Computed values

At the HSE06 level, the In_{K} (q = 0) defect in KInBr₂ in P3̄m1, no. 164 (36 atoms/cell) shows a theoretical widest gap near the Fermi level of 3.240 eV and a theoretical gap between filled and empty levels of 3.240 eV.
According to PET-OMAD-S (machine-learned potential), hexagonal TaSi₂ has a volume of 14.3 Å³ per atom. Experiment gives it a volume of 14.47 Å³/atom (diffraction).
According to PBEsol, a (110)-oriented slab of SrTe (roughly 9 Å in thickness, outermost Sr sites occupied by Pb) has a mean distance to the nearest neighbour of 3.124 Å, a height between the outermost atoms of 7.125 Å and a distance from a replaced site to the nearest atom of the rest of the film of 3.085 Å.
According to r²SCAN, the Oᵢ (q = 0) defect in cubic Laves phase CaAl₂ (24 atoms/cell) has a density of states within about 0.4 eV of the Fermi level of 0.433 states/eV per atom.
At the PBEsol level, GeSi₂N₄ in Cc, no. 9 shows a lattice constant a of 6.539 Å, a lattice constant b of 9.335 Å and a lattice constant c of 5.688 Å.
According to PBEsol, fcc Ir has a volume of 14.1 Å³ per atom. Experiment gives Ir (Fm-3m) a volume of 14.15 Å³/atom (diffraction).
According to SevenNet-0 (machine-learned potential), RuTe2 in Pa-3 has a volume of 22.6 Å³ per atom. Experiment gives it a volume of 21.75 Å³/atom (diffraction).
According to PBE, rock-salt HfN in Fm-3m has a density of states within about 0.2 eV of the Fermi level of 0.304 states/eV per atom and a mean Fermi velocity of 10.90 10⁵ m/s.
At the LDA level, the P_{S} defect (next to 1 Hg and 3 Mg) in ordered Mg₀.₅Hg₀.₅S in R3m, no. 160 (site fraction 1/14) (remark: doubtful) shows a net spin moment of the cell of 0.492 μB and a largest spin moment on one atom of 0.190 μB.
According to PET-MAD-S 1.6 (machine-learned potential), a (010)-oriented HfTa₃ surface in Cmmm, no. 65 (4.7 Å thick film) has a surface energy of 2.27 J/m².
At the rev-vdW-DF2 level, a sheet of WMoTe4 in Pmma (2 layers) shows an electron affinity of 3.98 eV.
At the SevenNet-0 (machine-learned potential) level, rock-salt TiN shows a formation energy of -1.80 eV per atom. Experiment gives TiN (Fm-3m) a formation enthalpy of -336.4 kJ/mol (cubic, 298 K).
According to PBE+D3(BJ), P substituting for S in Ga4Te3S in P3m1 (1 in 4) has a lattice constant a of 3.973 Å, a lattice constant c of 16.15 Å, a mean distance from the doped site to its 3 nearest neighbours of 2.415 Å and a change in volume per atom of -1.443 %.
According to PBEsol, TaMnSi in P31m has a density of states within about 0.4 eV of the Fermi level of 0.685 states/eV per atom, a spin polarisation near the Fermi level of 17.33 % and a largest spin moment on one atom of 0.663 μB.
According to MACE-MPA-0 (machine-learned potential), a neutral Sn vacancy (site 2 of 2) in Sn3GeO8 in Cmmm (24-atom cell, from the pure elements) has a formation energy of 11.28 eV.
According to PBE, the (11-20) surface of Pb2STe in R-3m (6.7 Å film) has a surface energy of 0.45 J/m².
According to LAK, YScInN₃ in Cmmm, no. 65 has a theoretical widest gap near the Fermi level of 1.426 eV and a theoretical gap between filled and empty levels of 1.426 eV.
According to HSE06@PBE, BiSbSTe₂ in R3m, no. 160 has a theoretical smallest direct gap of 0.707 eV.
At the RPBE level, a (112̄0)-oriented CoNiCu surface in P3m1, no. 156 (6.2 Å thick film) (remark: doubtful: it includes the strain energy of another functional's geometry) shows a surface energy of 2.12 J/m².
At the PW91 level, the (100) surface of Co2CSe in Pmn21 (5.6 Å film) (remark: doubtful: it includes the strain energy of another functional's geometry) shows a surface energy of 0.79 J/m².
At the PET-OMAD-S (machine-learned potential) level, Cs₂YAsSe in P6̄m2, no. 187 shows a volume of 43.4 Å³ per atom.
According to PBE, the Li_{Ag} (q = 0) defect in Li₆AgZn in R3̄m, no. 166 (32 atoms/cell) has a density of states within about 0.4 eV of the Fermi level of 0.421 states/eV per atom.
At the PBEsol level, the (11-20) surface of InGaNSb in R3m (3.9 Å film) shows an ionization potential of 5.11 eV.
At the PBEsol level, the (110) surface of half-Heusler NiMnSb in F-43m (10.3 Å film) shows a surface energy of 1.44 J/m².
According to PBEsol, a (110)-oriented MoC surface in F4̄3m, no. 216 (11.5 Å thick film) has a mean distance to the nearest neighbour of 1.982 Å, a distance between the film's outermost nuclei of 10.23 Å and a shortest distance between two atoms of 1.920 Å.
At the optB86b-vdW level, Si₂GeP₄ in P2₁/m, no. 11 (remark: doubtful: it includes the strain energy of another functional's geometry) shows an energy of mixing from Si3P4 and Ge3P4 in the P63/m structure of 6.393 meV/atom.
At the optB86b-vdW level, an ultrathin sheet of 2H-SnS₂ in P3̄m1, no. 164 (1L) shows an electron affinity of 5.36 eV. Experiment gives SnS2 (P-3m1) an electron affinity of 4.16 eV (single crystal, 300 K, slight surface contamination, possible band bending, XPS and IPES).
At the PBE level, the As_{Si} defect (next to 2 Si and 2 Sn) in ordered Sn₀.₂₅Si₀.₇₅ in P4̄m2, no. 115 (site fraction 1/24) shows a substitution energy of 0.25 eV.
According to PBEsol+U, the Sn_{Bi} defect in a sheet of MnBi₂Te₄ (x_Sn = 25%) (remark: doubtful: the moment doesn't fit the electron count, so bands are partly filled on this k-mesh) has a net spin moment of the cell of 9.774 μB and a largest spin moment on one atom of 4.509 μB.
At the r²SCAN level, HgMgZn₄S₄Se₂ in Cm, no. 8 shows a mean distance from Zn to its 4 nearest neighbours of 2.393 Å and a mean distance from Mg to its 4 nearest neighbours of 2.460 Å.
According to PBEsol, NaLi3Nb4N8 in R-3m has a density of 5.125 g/cm³, a mean distance to the nearest neighbour of 2.145 Å, a lattice constant a of 6.160 Å, a lattice constant c of 15.61 Å, a mean distance from Na to its 6 nearest neighbours of 2.338 Å and a mean distance from Li to its 6 nearest neighbours of 2.323 Å.
According to PBE, a (001)-oriented slab of Au₃Ag₂ (around 7 Å thick, {110} surface in the parent cubic setting, substitutional Zn on the outermost Ag sites) has a theoretical band gap of 0.00 eV.